Calculated properties

Sr3Pd4As4 in Immm; DFT-r2SCAN; unscreened Drude plasma energy: 3.43 eV; smallest principal value of unscreened ħω_p: 2.85 eV; lowest plasmon frequency: 13.68 eV; solar absorptance at zero transmittance: 53 %; luminous transmittance of a 10 nm thick film: 51 %; hyperbolic window width: 0.07 eV
rhombohedral Pu3 Rb3 Se8 Ta1 in R-3m; r2SCAN+rVV10; calculated band gap: 0.00 eV
orthorhombic Mn1 O4 Si1 Zn1 in Cmcm; DFT-HSE06; calculated band gap: 3.34 eV
hexagonal Ge2 In3 Mg3 Ni1 in P-62m; DFT-r2SCAN; EFG Vzz (Ge): -3.99 ×10²¹ V/m²; EFG asymmetry (Ge): 0.00; magnitude of CQ(Ge): 18.9 MHz; frequency of the uppermost Ge NQR line: 3.15 MHz
triclinic Fe1 Mg1 O7 P2 in P-1; r2SCAN+U shifted to the HSE06 gap; long-wavelength refractive index: 1.66; clamped-ion dielectric permittivity ε(∞): 2.74; refractive index at a wavelength of 589 nm: 1.67; Δn(λ → ∞): 0.032; double refraction for 589 nm light: 0.034; Abbe number Vd: 62
monoclinic Cd1 I4 V1 in C2/m; r2SCAN+U+rVV10; E_above_hull: 2 meV/atom; calculated density: 5.41 g/cm^3; formation energy per atom including spin-orbit coupling: -0.723 eV/atom
NbRhP in P-62m; DFT-r2SCAN; Bader volume averaged over Nb sites: 13.0 Å^3; Bader volume averaged over Rh sites: 15.3 Å^3; Bader volume averaged over P sites: 14.5 Å^3
gamma-TiCu in P4/nmm; DFT-r2SCAN; Bader volume averaged over Ti sites: 12.5 Å^3; Bader volume averaged over Cu sites: 15.2 Å^3
hexagonal B2 Ca1 La1 Ni6 Pt2 in P6/mmm; DFT-r2SCAN; density of states at the Fermi energy: 0.36 per eV per atom
tetragonal Ga8 Pd1 in I4/mmm; DFT-r2SCAN; minimum Pd–Ga interatomic distance: 2.70 Å; distance between nearest gallium atoms: 2.71 Å
HfZrPdCu in Amm2; DFT-r2SCAN; minimum Pd–Cu interatomic distance: 2.70 Å; minimum Zr–Cu interatomic distance: 2.77 Å; minimum Hf–Pd interatomic distance: 2.78 Å
hexagonal Ga6 Pt4 Sr1 in P-6m2; DFT-r2SCAN; volume: 17.4 Å3/atom
alpha-PbO2-type GeO2; DFT-r2SCAN; first-order pressure coefficient of the electronic gap: 55.0 meV/GPa; calculated band gap volume deformation potential: -14.4 eV; calculated direct-gap volume deformation potential aV: -14.4 eV; bulk modulus under hydrostatic loading: 262 GPa; vs observed: bulk modulus = 256 GPa (powder, diamond-anvil X-ray diffraction)
beta-Li2TiO3 in C2/c; DFT-r2SCAN; single-crystal elastic constant C11: 300 GPa; single-crystal elastic constant C12: 84.0 GPa; single-crystal elastic constant C13: 28.0 GPa; single-crystal elastic constant C22: 294 GPa; single-crystal elastic constant C23: 29.6 GPa; single-crystal elastic constant C33: 222 GPa
orthorhombic Hf2 In3 in Fdd2; DFT-r2SCAN; interband contribution to ε2 at 0.5 eV: 51; interband contribution to ε2 at 0.75 eV: 34; interband contribution to ε2 at 1 eV: 32; interband contribution to ε2 at 1.25 eV: 25; interband contribution to ε2 at 1.5 eV: 29; interband contribution to ε2 at 2 eV: 23
monoclinic C10H12CdN2O8S2 in P21/c; r2SCAN+rVV10 shifted to the HSE06 gap; long-wavelength refractive index: 1.71; clamped-ion dielectric permittivity ε(∞): 2.92; refractive index at a wavelength of 589 nm: 1.74; Δn(λ → ∞): 0.243; double refraction for 589 nm light: 0.269; Abbe number Vd: 34
monoclinic Bi1 Mg3 Sb1 in P21/m; r2SCAN+rVV10; EFG Vzz (Bi): 22.3 ×10²¹ V/m²; EFG asymmetry (Bi): 0.54; magnitude of CQ(Bi): 228 MHz; frequency of the uppermost Bi NQR line: 37.0 MHz; EFG Vzz (Sb): 4.06 ×10²¹ V/m²; EFG asymmetry (Sb): 0.73
Na2ReO3 in P63/mcm; DFT-r2SCAN; electron effective mass me* along the c direction: 0.29 m₀
orthorhombic Co1 Hf1 Pt1 Rh1 in Pmmm; DFT-r2SCAN; spontaneous magnetization: 0.33 T; spin polarization at EF: -67 %
Pu5Ru3 in I4/mcm; DFT-r2SCAN; optical reflectivity R at 450 nm: 56 %; optical reflectivity R at 550 nm: 59 %; optical reflectivity R at 633 nm: 62 %; optical reflectivity R at 650 nm: 62 %
SrAg2GaSn in I4mm; DFT-r2SCAN; Bader volume averaged over Sr sites: 20.3 Å^3; Bader volume averaged over Ag sites: 23.8 Å^3; Bader volume averaged over Ga sites: 21.1 Å^3; Bader volume averaged over Sn sites: 29.2 Å^3
orthorhombic Cs1 O6 Pu1 Sb1 in Imma; DFT-r2SCAN; hole effective mass along b: 2.9 m₀; hole effective mass along [001]: 17 m₀; hole mass along the a-axis: 36 m₀
triclinic C14H13N5O5 in P-1; r2SCAN+rVV10; E_above_hull: 346 meV/atom; cohesive energy (E_coh): 4.94 eV/atom; calculated density: 1.56 g/cm^3
monoclinic Ce1 S1 Se2 in P21/m; r2SCAN+rVV10; occupied S 3p band centre relative to the VBM: -2.24 eV